DFT results

Ba2InIrO6 (space group C2/m), (20-1) surface, ending in In over Ba, from the bulk band edges / DFT (r2SCAN) / IP 3.87 eV
1:2 ordered perovskite Ta2MgBa3O9, (10-10)-oriented surface, top layer half a layer of BaMgO, then 2 O, from the bulk band edges / hybrid DFT (HSE06) / IP 5.65 eV
Sb2Te3 (space group C2/m), (10-1)-oriented surface, top layer Te, then Sb, from the bulk band edges / hybrid DFT (HSE06) / IP 4.68 eV
Hg2Mg3Se5 (space group I-4m2), (001)-oriented surface, top layer half a layer of Hg, then Se and Hg, from the bulk band edges / r²SCAN+rVV10 / IP 5.60 eV
HgCu2GeSeS3 (space group Cm), (110)-oriented surface, top layer half a layer of Hg, then Se, from the bulk band edges / hybrid DFT (HSE06) / IP 5.28 eV
DySI (space group Pmmn), (001) surface, ending in I over Dy, from the bulk band edges / r²SCAN+rVV10 (remark: 4f levels left out) / IP 6.80 eV
Pd2TlSe3 (space group P-3m1), (0001)-oriented surface, top layer Tl, then 3 Se, from the bulk band edges / hybrid DFT (HSE06) / IP 4.76 eV
Nb4BaO11 (space group P6322), (10-12)-oriented surface, top layer O, then O and 2 Nb, from the bulk band edges / hybrid DFT (HSE06) / IP 7.44 eV
VO3 (space group C2/m), (001) surface, ending in 2 O over 2 V, from the bulk band edges / hybrid DFT (HSE06) / IP 8.69 eV
K2PtBr4 (space group P4/mmm), (111) surface, ending in Br over K2PtBr2, from the bulk band edges / r²SCAN+rVV10 / IP 5.84 eV
AsTeS2 (space group P1), (010)-oriented surface, top layer S, then AsTe, from the bulk band edges / hybrid DFT (HSE06) / IP 5.52 eV
Co2V2O11Se2 (space group P21/m), (10-2)-oriented surface, top layer 2 O (out of V2O2), then O, 2 V (out of V2O2), 4 O, Co2O, Se, O, O2Se, O2Se, O, Se, Co2O, 4 O and V2O2, from the bulk band edges / r²SCAN+U / IP 7.87 eV
hexagonal Al2BaO4 (space group P63), (10-11)-oriented surface, top layer 3 O, then Al, from the bulk band edges / DFT (r2SCAN) / IP 6.07 eV
scheelite-type ZnSrF4, (101)-oriented surface, top layer SrF, then F, from the bulk band edges / hybrid DFT (HSE06) / IP 8.38 eV
AlLaO3 (space group Imma), (001)-oriented surface, top layer half a layer of O, then O, from the bulk band edges / DFT (r2SCAN) / IP 6.80 eV
Gd5Y11O24 (space group P1), (01-1) surface, ending in GdO3 over 2 Y, from the bulk band edges / DFT (r2SCAN) / IP 4.92 eV
CoBaO2 (space group P3121), (10-10)-oriented surface, top layer half a layer of CoO, then Ba, from the bulk band edges / r²SCAN+U / IP 3.05 eV
Ba2AgP2O8 (space group C2/m), (001)-oriented surface, top layer O, then O and Ba, from the bulk band edges / DFT (r2SCAN) / IP 5.49 eV
NaPr2OsO6 (space group P21/c), (010) surface, ending in O over O, from the bulk band edges / hybrid DFT (HSE06) (remark: 4f levels left out) / IP 5.87 eV
Ta3YN6 (space group P21/m), (10-1)-oriented surface, top layer N, then Ta, from the bulk band edges / hybrid DFT (HSE06) / IP 5.51 eV
Ti2Mg2BaO7 (space group Imm2), (010)-oriented surface, top layer TiO2, then O, from the bulk band edges / hybrid DFT (HSE06) / IP 6.51 eV
Sc4BaSi5O17 (space group P21/m), (100)-oriented surface, top layer 2 O, then Sc2O7, from the bulk band edges / DFT (r2SCAN) / IP 7.31 eV
Ca2ZnSi2O7 (space group P-421m), (110) surface, ending in half a plane of Zn over 2 O, from the bulk band edges / hybrid DFT (HSE06) / IP 7.30 eV
β-SnSe (space group Cmcm), (111)-oriented surface, top layer SnSe, then SnSe, from the bulk band edges / r²SCAN+rVV10 / IP 4.59 eV [observed: SnSe (orthorhombic (GeS-type, Pnma)): ionisation energy = 4.92 eV ((100) face, XPS secondary cut-off)]
VMnF5 (space group C2/c), (001)-oriented surface, top layer half a layer of MnF, then F, from the bulk band edges / hybrid DFT (HSE06) / IP 7.38 eV
MoBaOF4 (space group Pbcm), (001)-oriented surface, top layer F, then BaMoF2, from the bulk band edges / r²SCAN+U / IP 5.62 eV
Ti4SrBa3O12 (space group I4mm), (110)-oriented surface, top layer half a layer of O, then Ba2Ti2O2, from the bulk band edges / DFT (r2SCAN) / IP 6.01 eV
ZnBa3ON2 (space group P4/mmm), (110)-oriented surface, top layer ZnBa3ON2, then ZnBa3ON2, from the bulk band edges / hybrid DFT (HSE06) / IP 3.06 eV
B1 PbTe, (111)-oriented surface, top layer half a layer of Te, then Pb, from the bulk band edges / hybrid DFT (HSE06) / IP 5.29 eV [observed: PbTe (Fm-3m): ionisation energy = 5 eV (sum of gap and electron affinity)]
BaP8 (space group P-1), (001)-oriented surface, top layer P, then P and BaP, from the bulk band edges / hybrid DFT (HSE06) / IP 4.96 eV
CaCN2 (space group R-3m), (01-12)-oriented surface, top layer N, then CaC, from the bulk band edges / DFT (r2SCAN) / IP 4.93 eV
In2Se5 (space group I4/m), (100)-oriented surface, top layer 2 Se, then In2Se, from the bulk band edges / r²SCAN+rVV10 / IP 6.35 eV